Simulation summary

When cubic Co1 Ga1 Hf1 Mg1 (F-43m) is calculated with PBEsol+DMFT, the maximum PM-phase persistent d-shell moment is 0.566 Bohr magnetons, the largest instantaneous d-electron local moment is 1.508 Bohr magnetons and the quasiparticle mass enhancement 1/Z is 1.850. We ran HSE06 on monoclinic Ag2 Pb1 S2 Se2 Si1 (C2) and found that its calculated Eg (direct) is 2.349 eV and its hole conductivity effective mass (directional harmonic mean) is 0.621 m_e. We ran LDA on cubic Al1 Cu1 Ir1 Nb1 (F-43m) and found that its electronic DOS in a window of about ±0.2 eV centered on the Fermi energy is 0.255 states/eV per atom and its average vF is 1.833 10⁵ m/s. We ran r²SCAN+SOC on monoclinic C4 Nb2 Ti1 W1 (Cm) and found that its calculated E_gap is 0.00 eV. We ran HSE06 on rhombohedral Ga1 In1 S2 (R3m) and found that its calculated E_gap is 1.23 eV. When ZnInGaS4 (I-4) (on the lattice of ZnInGaSe4) is calculated with HSE06, the calculated E_gap is 2.38 eV. When MgIn2 (Cmmm) is calculated with r²SCAN, the average volume per atom is 24.2 Å^3/atom. We ran GGA-PBEsol on CoNi3 (C2/m) and found that its average volume per atom is 10.4 Å^3/atom. When tetragonal B2 La2 Ni1 Pt1 Rh4 (I4/mmm) is calculated with PET-OMat-S (machine-learned potential), the formation energy is -0.68 eV atom⁻¹. When SrZnInGa2 (Imm2) is calculated with rSCAN, the electronic DOS in a window of about ±0.2 eV centered on the Fermi energy is 0.259 states/eV per atom. When rutile SnO2 (P42/mnm) (at 10 GPa) is calculated with GGA-PBEsol, the average volume per atom is 11.6 Å^3/atom. Experiment gives SnO2 (P42/mnm) at ambient pressure a volume of 11.92 Å³/atom (diffraction). We ran rVV10 on Y2ZnNi3 (R-3m) and found that its electronic DOS in a window of about ±0.2 eV centered on the Fermi energy is 0.701 states/eV per atom.